Simulation summary

TiZrN$_2$O (space group Cm); MACE-MPA-0 (machine-learned potential); volume: 11.4 Å³/atom
Ti$_2$ZrBa$_3$O$_9$ (space group Amm2), -2% [100] uniaxial strain; rigid-ion Morse (force field) (remark: doubtful); volume: 13.4 Å³/atom
molybdenum phosphide (MoP) (space group P6$_3$/mmc), biaxial ε$_∥$ = +2%, (0001) plane; DFT-LDA; volume: 14.4 Å³/atom [lab value: unstrained MoP (P-6m2): volume 14.35 Å³/atom (diffraction)]
t-tellurium; r²SCAN+D3(BJ)-ATM; volume: 34.7 Å³/atom [lab value: volume 33.94 Å³/atom (diffraction)]
selenium (Se) (space group Pmma); PBE+D3(BJ); volume: 22.1 Å³/atom [lab value: Se (P21/c): volume 29.25 Å³/atom (150 K, diffraction)]
V$_2$CSi (space group R$\bar{3}$m), biaxial ε$_∥$ = +0.75%, (0001) plane; DFT (PBEsol); volume: 11.4 Å³/atom
Al (space group Fm-3m); DFT (r2SCAN); volume: 15.9 Å³/atom [lab value: volume 16.60 Å³/atom (diffraction)]
MgSn$_2$Pb$_3$S$_6$ (space group P4mm), pressurized to 0.5 GPa; PET-OMat-S (machine-learned potential); volume: 25.0 Å³/atom
SiO2 (space group P6322), -1.2% biaxial strain in the (10-10) plane; DFT-LDA; volume: 14.5 Å³/atom [lab value: unstrained SiO2 (P3221): volume 12.57 Å³/atom (diffraction)]
SnGeSiN$_4$ (space group Pm), biaxial ε$_∥$ = +4.5%, (100) plane; DFT (PBE); volume: 13.9 Å³/atom
GeSi$_4$ (space group C2/m); Tersoff (force field); volume: 20.5 Å³/atom
HgGeSbBi (space group R3m); DFT (PBE); volume: 35.3 Å³/atom
lithium hydrogen sulfide (LiHS) (space group Pmc2$_1$), -1% [010] uniaxial strain; MACE-MPA-0 (machine-learned potential); volume: 15.9 Å³/atom [lab value: unstrained LiHS (Pmc21): volume 15.81 Å³/atom (diffraction)]
InAg$_2$Sb (space group Pmma); DFT (PBE); volume: 24.0 Å³/atom
rock-salt barium selenide (space group Fm$\bar{3}$m); MACE-MPA-0 (machine-learned potential); volume: 37.1 Å³/atom [lab value: volume 35.94 Å³/atom (diffraction)]
In$_2$SeS (space group Pmn2$_1$), pressurized to 2 GPa; DFT (PBE); volume: 24.7 Å³/atom